Computed values

When LiTiNSe (space group Pmmn, #59) is calculated with HSE06 hybrid DFT, the calculated minimum vertical gap between the valence and conduction bands is 0.43 eV.
We ran r2SCAN meta-GGA on LiMgCd (space group Pnma, #62) and found that its mass per unit volume is 4.03 g cm⁻³, its ΔE vs. competing phases is 32 meV atom⁻¹, its E_coh is 1.63 eV/atom and its DOS at the Fermi level is 0.36 per eV per atom.
When cotunnite-type plumbous bromide is calculated with rev-vdW-DF2, the V/N is 30.6 Å3/atom. When it is measured, the volume is 30.32 Å³/atom (diffraction).
We ran rev-vdW-DF2 on NaCuO (space group Cmcm, #63) and found that its net spin moment is 0.00 Bohr magnetons per atom.
We ran r2SCAN meta-GGA on AlGeVO₆ (space group C2, #5) and found that its V/N is 18.0 Å3/atom.
When half-Heusler NiZnSb is calculated with GGA-PBEsol, the resistivity of a square wire of width 8 nm at room temperature is 17.1 μΩ-cm.
When Bi(HCO₂)₃ (space group R3m, #160) is calculated with r2SCAN meta-GGA, the mass per unit volume is 4.34 g cm⁻³, the ΔE vs. competing phases is 123 meV atom⁻¹ and the E_coh is 4.79 eV/atom.
When LiB₃N₃Br (space group P6̄, #174) is calculated with rev-vdW-DF2, the V/N is 14.4 Å3/atom.